Calculated properties

WVS3Se (P3m1) / r²SCAN+D3(BJ)-ATM / formation energy -0.96 eV/atom
wolframite-type scandium orthotantalate (#13) / MACE-MPA-0+D3(BJ) (machine-learned potential) / formation energy -3.41 eV/atom
ordered Cs0.5Li0.5TaO3 (#225), external pressure of 2.5 GPa / HSE06@PBE / calculated band gap 3.91 eV
KCoO2 (#82), (001) biaxial strain, ε∥ = +1.5%, ε⊥ = 0 / GGA-PBE / mean distance to the nearest neighbour 2.096 Å / shortest distance from K to its first shell of neighbours 2.837 Å / longest distance from K to its first shell of neighbours 2.837 Å
MnFe3 (#12), +1.5% strain applied along the [100] axis / LDA / lattice constant a 8.073 Å / lattice constant b 2.394 Å / lattice constant c 4.136 Å / density 9.404 g/cm³ / mean distance to the nearest neighbour 2.387 Å / shortest distance from Fe to its first shell of neighbours 2.386 Å
ThTiB4 (#65) / PET-MAD-S 1.6 (machine-learned potential) (remark: without LO-TO splitting) / highest zone-center phonon 853 cm-1
RuW7 (#229) / LDA / density of states within about 0.2 eV of the Fermi level 0.724 states/eV per atom
HfSiC2 (P63mc) / PET-MAD-S 1.6 (machine-learned potential) / bulk modulus 161 GPa
CoCu2Ni (#156) / GGA-PBEsol / calculated band gap 0.00 eV
V2Mn3CoGa2 (#160) / GGA-PBEsol / density of states within about 0.2 eV of the Fermi level 0.489 states/eV per atom / spin polarisation near the Fermi level -76.03 % / largest spin moment on one atom 1.219 μB
Pb3ZrTi2O9 (#25) / r²SCAN (remark: doubtful) / lattice constant c 4.321 Å / shortest distance from O to its first shell of neighbours 1.761 Å
ordered GeZr0.5Ti0.5O3 (#160), -2.4% strain applied along the [0001] axis / GGA-PBEsol / lattice constant a 5.660 Å / lattice constant c 13.92 Å / density 4.906 g/cm³ / mean distance to the nearest neighbour 1.945 Å / shortest distance from Zr to its first shell of neighbours 1.981 Å / longest distance from Zr to its first shell of neighbours 2.218 Å
B1 scandium mononitride, shear strain of +1.12% between the [110] and [001] directions / PW91 / calculated band gap 0.00 eV [measured: unstrained ScN (Fm-3m): band gap = 0.9 eV]
AlB2-type chromium diboride / MACE-MPA-0 (machine-learned potential) / volume 7.5 Å³/atom [measured: volume = 7.82 Å³/atom (diffraction)]
RhCo (#221) / LDA / magnetic moment 1.18 μB/atom
AuAg4 (#166) / PW91 / volume 17.8 Å³/atom
Y2SiGeO7 (#8), -1% strain applied along the [010] axis / r²SCAN / energy relative to the unstrained cell 0.471 meV/atom / uniaxial stress, positive in tension -0.948 GPa
Ba2Fe2OS2F2 (I4/mmm), -2.4% uniaxial strain along [001] / GGA-PBE (remark: doubtful: the average over energy may be far from the value at the Fermi level itself, and can even change the other way) / density of states within about 0.2 eV of the Fermi level 0.315 states/eV per atom / spin polarisation near the Fermi level -48.43 %
Ge2N2O (#36), (001) biaxial strain, ε∥ = +3%, ε⊥ = 0 / mBJ / electron effective mass 0.33 m_e
Ga7AlN8 (P3m1), -1% biaxial strain in the (0001) plane / GGA-PBEsol / energy relative to the unstrained cell 3.214 meV/atom / mean in-plane stress, positive in tension -4.497 GPa
ordered Ga0.5Al1.5O3 (#146), -1% strain applied along the [11-20] axis / HSE06@PBE / calculated smallest direct gap 6.754 eV [measured: Ga0.5Al1.5O3 (alloy, R-3c): band gap = 7.88 eV (film, XPS energy-loss onset)]
hexagonal Gd2O3 (P-3m1), -2% uniaxial strain along [11-20] / GGA-PBE / magnetic moment 2.80 μB/atom
Pb2MnFeO6 (P4/mmm) / PET-OMat-S (machine-learned potential) / shear modulus (Hill average) 71.92 GPa / Young's modulus (Hill average) 182.2 GPa / elastic constant C11 207.6 GPa / elastic constant C12 89.90 GPa / elastic constant C13 94.98 GPa / elastic constant C33 196.3 GPa
Pd2PtNiSi4 (Pm) / SevenNet-0 (machine-learned potential) / shear modulus (Hill average) 32.61 GPa / Young's modulus (Hill average) 91.04 GPa / Poisson's ratio (Hill average) 0.396 / longitudinal speed of sound in a polycrystal 4.768 km/s / transverse speed of sound in a polycrystal 1.981 km/s / elastic Debye temperature 273.9 K